Simulation summary

orthorhombic Ag₂AsOF₅ [Imm2] / DD-PBE0 / calculated E_gap: 5.7 eV
rhombohedral Sc₂MnZrO₆ [R3], fixed Sc₂MnTiO₆ cell / r2SCAN / calculated E_gap: 2.3 eV
CTe2 [Pa-3] / HSEsol / calculated E_gap: 1.8 eV
triclinic C₈H₇ClO₂Ru [P1̄], (001)-plane biaxial strain: +1% / HSE06+D3(BJ) / calculated E_gap: 4.0 eV
orthorhombic SbAs [Pmma], Pmma ordered phase, 33% dissimilar pairs / HSE06+D3(BJ) / calculated E_gap: 0.0 eV [experiment: SbAs (R3m): band gap 0 eV (metallic, no gap)]
hexagonal ZrMn₆GaSi₅ [P6̄m2] / HSE06 / calculated E_gap: 0.0 eV
hexagonal LaPtPdIn [P6₃mc] / PBEsol+DMFT / calculated E_gap: 0.0 eV
MgMn3Te4 [P-43m] / HSE06 (remark: not the ground state) / calculated E_gap: 1.8 eV
Li2MgCdP2 [P-4m2] / HSE06 / calculated E_gap: 2.1 eV
C2Cl16Si6 [P-1] / HSE06+D3(BJ) / calculated E_gap: 5.9 eV
monoclinic Ag₂Te₂Se [C2/m], (001)-plane biaxial strain: -3% / M11-L / calculated E_gap: 0.0 eV
orthorhombic Ru₂AgCu₃ [Amm2] / PBEsol / calculated E_gap: 0.0 eV
orthorhombic Al₂SiO₅ [Pnnm], external pressure of 16 GPa / evGW@r2SCAN / calculated E_gap: 8.8 eV [experiment: Al2SiO5 (andalusite, Pnnm) at ambient pressure: band gap 9.2 eV (300 K, normal-incidence specular reflectance)]
monoclinic Cs₂BaPb₂Te₄ [C2/m] / HSE12 / calculated E_gap: 1.6 eV
monoclinic BaCdGeS₄ [P2₁/m] / HSE06 / calculated E_gap: 3.0 eV [experiment: BaCdGeS4 (orthorhombic, Fdd2): band gap 2.58 eV]
monoclinic InNbP₂O₈ [C2/m] / HSE06 / calculated E_gap: 3.1 eV